{"compound": "demicheleite-(Cl) (BiClS)", "system": "on the r2SCAN+rVV10 structure", "method": "r2SCAN0", "calculated E_gap [eV]": 3.4, "lab value": "band gap = 1.89 eV (experimental value quoted from Springer Materials)"}
{"compound": "Li₂O₆TeW", "space_group": "No. 14", "method": "PBE+D3", "heat of formation [eV/atom]": -1.9}